PBE gives In2Ga2AsBi3 in Imm2 (at 0.5 GPa) an electronic DOS in a window of about ±0.2 eV centered on the Fermi energy of 0.535 states/eV per atom.
SCAN gives Si5C4Ge in Imm2 an electronic DOS in a window of about ±0.2 eV centered on the Fermi energy of 0.070 states/eV per atom.
PW91 predicts that monoclinic ordered SnS0.5Se0.5 in C2/m, No. 12 (lattice fixed to that of Ge2SSe) (remark: doubtful) has an electronic DOS in a window of about ±0.2 eV centered on the Fermi energy of 0.035 states/eV per atom.
r2SCAN predicts that orthorhombic CoAuSn8 in C222, No. 21 has an electronic DOS in a window of about ±0.2 eV centered on the Fermi energy of 0.356 states/eV per atom.
PBE gives cubic LaIn3 in Pm-3m, No. 221 an electronic DOS in a window of about ±0.2 eV centered on the Fermi energy of 0.529 states/eV per atom.
PBE gives orthorhombic Zr3ZnN in Cmcm, No. 63 an electronic DOS in a window of about ±0.2 eV centered on the Fermi energy of 0.670 states/eV per atom.
PBE gives tetragonal VMoC in I-4m2, No. 119 an electronic DOS in a window of about ±0.2 eV centered on the Fermi energy of 0.716 states/eV per atom.
PBEsol gives Hf4WSi5 in R-3m (at 3 GPa) (remark: doubtful) an electronic DOS in a window of about ±0.2 eV centered on the Fermi energy of 0.304 states/eV per atom.
PBEsol gives TiCu in R-3m (on the lattice of TiAl) an electronic DOS in a window of about ±0.2 eV centered on the Fermi energy of 1.555 states/eV per atom.
PBEsol gives alpha-NiS in P6_3/mmc, No. 194 an electronic DOS in a window of about ±0.2 eV centered on the Fermi energy of 0.645 states/eV per atom and a mean magnitude of the group velocity on the Fermi surface of 3.448 10⁵ m/s.
PBE predicts that InAgO in Cmme (remark: doubtful: it relaxed to a cell whose proportions differ from the given one's by over 8%) has an electronic DOS in a window of about ±0.2 eV centered on the Fermi energy of 0.106 states/eV per atom.
LDA (VWN) predicts that orthorhombic LaCu4Ni in Cmmm, No. 65 ((001) biaxial strain, ε = -3%) has an electronic DOS in a window of about ±0.2 eV centered on the Fermi energy of 0.532 states/eV per atom.
PBE gives orthorhombic ordered Ta0.5Nb0.5WMo in Amm2, No. 38 (under uniaxial strain of -1% in the [010] direction) an electronic DOS in a window of about ±0.2 eV centered on the Fermi energy of 0.478 states/eV per atom.
PBE gives CaCu5-type LaCo5 in P6/mmm (+1.5% biaxial strain in the (0001) plane) an electronic DOS in a window of about ±0.2 eV centered on the Fermi energy of 1.713 states/eV per atom, a spin polarization P close to the Fermi level of -81.16 %, a maximum site-projected spin moment of 1.536 μ_B, an energy relative to the unstrained structure of 2.948 meV per atom and a mean in-plane normal stress in the tension-positive convention of 1.963 GPa. Experimentally, unstrained LaCo5 (P6/mmm) has an ordered moment of 1.6 μB (for Co, 293 K, time-of-flight neutron powder diffraction).
rev-vdW-DF2 gives trigonal ordered Nb0.5Ta0.5S0.5Te1.5 in P3m1, No. 156 an electronic DOS in a window of about ±0.2 eV centered on the Fermi energy of 1.111 states/eV per atom.
PBE gives orthorhombic TiNbGe4 in F222, No. 22 ((001) biaxial strain, ε = -1.5%) an electronic DOS in a window of about ±0.2 eV centered on the Fermi energy of 0.340 states/eV per atom, an energy relative to the unstrained structure of 6.280 meV per atom and a mean in-plane normal stress in the tension-positive convention of -4.120 GPa.
LDA predicts that ZrNiSi2 in Pmn21 (-3% uniaxial strain along [001]) has an electronic DOS in a window of about ±0.2 eV centered on the Fermi energy of 0.275 states/eV per atom.
LDA predicts that TaNbCN in Pm (-1.5% uniaxial strain along [100]) has an electronic DOS in a window of about ±0.2 eV centered on the Fermi energy of 0.607 states/eV per atom.
PBE predicts that rhombohedral MgFeO2 in R-3m, No. 166 (under uniaxial strain of +3% in the [1-100] direction) has an electronic DOS in a window of about ±0.2 eV centered on the Fermi energy of 0.453 states/eV per atom, a mean magnitude of the group velocity on the Fermi surface of 1.968 10⁵ m/s, a spin polarization P close to the Fermi level of -100 %, a maximum site-projected spin moment of 3.499 μ_B, an energy relative to the unstrained structure of 5.345 meV per atom and a σ (uniaxial, tension positive) of 6.089 GPa.
MS2 gives L10 AuCu an electronic DOS in a window of about ±0.2 eV centered on the Fermi energy of 0.306 states/eV per atom.
PBEsol predicts that monoclinic ordered NiGe0.5Si0.5 in P2_1, No. 4 (biaxially strained by +2.4% in the (001) plane, cell otherwise fixed) has an electronic DOS in a window of about ±0.2 eV centered on the Fermi energy of 0.395 states/eV per atom, an energy relative to the unstrained structure of 14.62 meV per atom and a mean in-plane normal stress in the tension-positive convention of 7.738 GPa.
PBEsol predicts that tetragonal CeRhIn5 in P4/mmm, No. 123 ((001) biaxial strain, ε = -2.4%) has an electronic DOS in a window of about ±0.2 eV centered on the Fermi energy of 0.995 states/eV per atom, a spin polarization P close to the Fermi level of 45.31 % and a maximum site-projected spin moment of 0.621 μ_B. Experiment gives unstrained CeRhIn5 (tetragonal, P4/mmm) an ordered moment of 0.8 μB (for Ce).
revPBE predicts that tetragonal Ir2GeSi2 in I4/mmm, No. 139 ((001) biaxial strain, ε = +0.75%) has an electronic DOS in a window of about ±0.2 eV centered on the Fermi energy of 0.398 states/eV per atom.
PBE gives beta-NiZn in Pm-3m, No. 221 an electronic DOS in a window of about ±0.2 eV centered on the Fermi energy of 0.604 states/eV per atom, a mean magnitude of the group velocity on the Fermi surface of 4.396 10⁵ m/s, an elastic constant C11 of 137.0 GPa, an elastic constant C12 of 150.7 GPa and an elastic constant C44 of 104.5 GPa.